Computed values

Task: estimate the GGA-PBE result for 10H-zinc sulfide.
Answer: calculated E_gap 2.0 eV
Experiment gives ZnS (phase not stated) a band gap of 3.68 eV (300 K).

Q: What does r²SCAN give for monoclinic TiLa8P (C2)?
A: The magnetization M is 0.0 μB per atom.

Q: What does r²SCAN give for tetragonal cesium permanganate (I41/amd)?
A: The V/N is 19 Å³ per atom.
In experiments on CsMnO4 (Pnma), the volume is 19.32 Å³/atom (diffraction).

Task: estimate the r2SCAN+rVV10 result for orthorhombic MnNiSe2 (Pmma).
Answer: max. atomic moment 4.19 Bohr magnetons, μ_0M 0.00 T and energy change from FM to the most stable non-FM ordering -97 meV per magnetic atom